| Compound | Symmetry | System | Functional | Remark | Result | measured |
|---|---|---|---|---|---|---|
| Zn9Ag2Gd | P6_3/mmc | - | PBE+U | - | highest spin moment of any atom 6.960 μ_B | - |
| ordered Hf0.25Ti0.75Si | Pm | (001) biaxial strain, ε = +1% | PBEsol | - | near-Fermi-level density of states (DOS, window half-width ≈ 0.2 eV) 0.292 states/eV per atom; energy difference ΔE with respect to the unstrained lattice 2.667 meV atom⁻¹; average in-plane normal stress (+ tensile, − compressive) 2.844 GPa | - |
| Al2GaSb3 | P3m1 | - | PET-MAD-S 1.6 (machine-learned potential) | - | E_f -0.3 eV atom⁻¹ | - |
| AlTa8ZrC6 | P-6m2 | (0001) biaxial strain, ε = -1.6% | SevenNet-l3i5 (machine-learned potential) | - | energy difference ΔE with respect to the unstrained lattice 7.426 meV atom⁻¹; average in-plane normal stress (+ tensile, − compressive) -5.679 GPa | - |
| Ga2In2Se3Te | - | ultrathin sheet, biaxially strained in plane by +0.75% | HSE06@PBE | doubtful | ionization energy 5.7 eV | - |
| polar orthorhombic zirconia | - | (001) biaxial strain, ε = -1% | PBE | - | volume per atom 12 Å³/atom | unstrained ZrO2 (Pca21): volume 11.28 Å³/atom (diffraction) |
| ZnSiN2 | P3m1 | - | PBEsol | - | elastic stiffness constant C13 90.87 GPa; elastic stiffness constant C33 401.6 GPa; elastic stiffness constant C44 73.02 GPa; Poisson's ratio νH in the Hill approximation 0.281; speed of sound (longitudinal, polycrystalline) 8.006 km/s; polycrystalline transverse sound velocity 4.421 km/s | - |
| CoMoNb | Ima2 | - | PW91 | doubtful: it includes the strain energy of another functional's geometry | E_f -0.1 eV atom⁻¹ | - |
| ordered Mg0.5Zn0.5O | P-3m1 | - | MACE-MPA-0 (machine-learned potential) | - | E_f -2.1 eV atom⁻¹ | - |
| CaCu2O2 | I41/amd | -1.6% uniaxial strain along [110] | LDA | - | theoretical band-gap energy 1.2 eV | - |
| CoNdCaO4 | Cmcm | - | PBE+U | - | volume per atom 12 Å³/atom | - |
| Ti2MoHf3N6 | C2/m | - | PET-OMAD-S (machine-learned potential) | without LO-TO splitting | highest phonon wavenumber at q = 0 (without LO–TO splitting) 617 1/cm | - |
| alpha-Zr | P63/mmc | - | r²SCAN | - | volume per atom 23 Å³/atom | volume 23.28 Å³/atom (diffraction) |
| Ag2KPS4 | I-42m | under an applied pressure of 4 GPa | r2SCAN+D3(BJ) | - | harmonic average of the effective mass of holes over crystal directions 0.421 mₑ | - |
| Li2MgZrO4 | I-4m2 | +0.8% uniaxial strain along [001] | optB86b-vdW | - | theoretical band-gap energy 3.1 eV | - |
| V2Nb3N5 | R-3m | under an applied pressure of 4 GPa | PBEsol | - | a-axis lattice constant 3.007 Å; c-axis length 36.73 Å; ρ 7.804 g/cm3; average nearest-neighbour interatomic distance 2.105 Å; shortest Nb–neighbor distance in the first coordination shell 2.165 Å; longest Nb bond length in the first coordination shell 2.169 Å | - |